According to HSE06, antiperovskite tetrairon nitride has an E$_{f}$ of -0.1 eV atom⁻¹. When it is measured, the formation enthalpy is -12 kJ/mol (powder, 298 K, oxide-melt solution calorimetry).

According to rVV10, La$_{3}$CuGeSe$_{7}$ (P6$_{3}$) has an E$_{f}$ of -1.4 eV atom⁻¹.

According to PBE, Hg3AsS4Cl (P63mc) has an E$_{f}$ of -0.2 eV atom⁻¹.

At the HSE06, corrected for spin-orbit coupling level, defect chalcopyrite HgIn$_{2}$Te$_{4}$ shows an E$_{f}$ of -0.4 eV atom⁻¹.

According to r2SCAN+D3, AuCl$_{3}$ (gold(III) chloride) (P2$_{1}$/c) has an E$_{f}$ of -0.4 eV atom⁻¹. In the lab, AuCl3 (P21/c) shows a formation enthalpy of -118 kJ/mol (298 K).

At the rVV10 level, perovskite praseodymium scandate shows an E$_{f}$ of -3.7 eV atom⁻¹.

At the PBE0 level, pyrite-type nickel diselenide shows an E$_{f}$ of -0.6 eV atom⁻¹. When it is measured, the formation enthalpy is -115.5 kJ/mol (298.15 K, direct reaction calorimetry).

At the MS2 level, YAu$_{2}$ (I4/mmm) shows an E$_{f}$ of -0.8 eV atom⁻¹. Measurements on it find a formation enthalpy of -253.8 kJ/mol (high-temperature direct synthesis calorimetry).

At the HSEsol level, Fe2SiO4 (Pnma) shows an E$_{f}$ of -2.2 eV atom⁻¹. Experimentally, it has a formation enthalpy of -1477.7 kJ/mol (fayalite, 298 K).

According to optB88-vdW, melonite (nickel ditelluride) has an E$_{f}$ of -0.2 eV atom⁻¹. Experiment gives it a formation enthalpy of -21 kcal/mol (298 K).

According to r2SCANh, TlAsSe2 (P21/c) has an E$_{f}$ of -0.3 eV atom⁻¹.

At the HSE06 level, PbB$_{4}$O$_{7}$ (lead tetraborate) (Pmn2$_{1}$) shows an E$_{f}$ of -2.3 eV atom⁻¹. Experiment gives it a formation enthalpy of -2858 kJ/mol (298 K).

At the LDA level, rutile osmium dioxide shows an E$_{f}$ of -1.3 eV atom⁻¹. In experiments on OsO2 (P42/mnm), the formation enthalpy is -70.4 kcal/mol, or -1.02 eV/atom (298 K).

According to OFR2, D022 TaAl3 (I4/mmm) has an E$_{f}$ of -0.3 eV atom⁻¹. Measurements on it find a formation enthalpy of -0.247 eV/atom (298 K, Knudsen effusion mass spectrometry).

According to r2SCAN0, Zn$_{3}$In$_{2}$S$_{6}$ (P3m1) has an E$_{f}$ of -0.9 eV atom⁻¹.

According to HSEsol, WCl$_{4}$ (tungsten tetrachloride) (C2/m) has an E$_{f}$ of -0.9 eV atom⁻¹. Experiment gives it a formation enthalpy of -443 kJ/mol (298 K).